LiAgO2 [F222] by r²SCAN => ρ_calc 5.52 g/cc, atomization energy per atom 3.39 eV/atom
Cr2SiO6 [P42/mnm] by r²SCAN+U => formation energy -2.3 eV/atom
AgCrS2 [C2/m, No. 12] by PBE => net spin moment 0.0 μ_B/atom
LiBO2 [Pca21, No. 29] by an optimally tuned hybrid => calculated E_gap 11.9 eV; vs observed: LiBO2 (P21/c): optical gap = 7.56 eV (vacuum-UV transmission cutoff)
TaB4 [P63/mmc, No. 194] by r²SCAN => shear modulus μ 163 GPa, E 407 GPa
VBO4 [I-4, No. 82] by PBEsol => net spin moment 0.0 μ_B/atom
BaS2O7 [C2, No. 5] by DD-r²SCANH with spin-orbit coupling => calculated E_gap 10.5 eV
Dy2GaGe2 [Immm, No. 71] by r²SCAN => V/N 21 Å³/atom
KAgS [P4/nmm, No. 129] by r²SCAN => V/N 24 Å³/atom
KCo2In9 [P6/mmm, No. 191] by r²SCAN => largest atom-resolved magnetic moment 0.66 Bohr magnetons, saturation magnetic polarisation Js 0.00 T, abs(P(EF)) 0.0 %, energy gain of the FM state over the most stable alternative spin configuration -6 meV per magnetic atom
Lu2FeS4 [I41/amd] by r²SCAN => largest atom-resolved magnetic moment 3.39 Bohr magnetons, saturation magnetic polarisation Js 0.00 T, energy gain of the FM state over the most stable alternative spin configuration -10 meV per magnetic atom
MgF2 [P-4m2, No. 115] by PBE => net spin moment 0.0 μ_B/atom
LiTiCl3 [C222, No. 21] by r²SCAN+U+rVV10 => ρ_calc 2.59 g/cc, E_hull (compound itself excluded from the hull) 28 meV atom⁻¹
zinc-blende GaSb [F-43m, No. 216] by r²SCAN => V/N 29 Å³/atom
Cu3Ir4O12 [Im-3] by r²SCAN => V/N 11 Å³/atom
Ba2SrWO6 [Fm-3m, No. 225] by HSE06 => calculated E_gap 4.2 eV
La3Ir2PtZn3 [P-62m, No. 189] by r²SCAN => shear modulus μ 28 GPa, E 77 GPa
rock-salt HfB [Fm-3m] by PBE => calculated E_gap 0.0 eV; vs observed: band gap = 0 eV (cubic, a metal, no gap)
Sc(BH4)H2 [P-3, No. 147] by PBE => ρ_calc 1.44 g/cc, E_hull (compound itself excluded from the hull) 42 meV atom⁻¹, atomization energy per atom 3.24 eV/atom
Sc2Ir5Pt [P4/mmm] by r²SCAN => shear modulus μ 126 GPa, E 326 GPa
ordered FeSe0.5S1.5 [Pm, No. 6] by r²SCAN+rVV10 => net spin moment 0.0 μ_B/atom
Ni3O2(BO3) [P2/m] by r²SCAN => V/N 9 Å³/atom
W3O2Cl14 [P-1, No. 2] by r²SCAN+D4 => V/N 25 Å³/atom
2H-PbI2 [P-3m1, No. 164] by r²SCAN+rVV10 => Pb s character of the valence band edge 14 %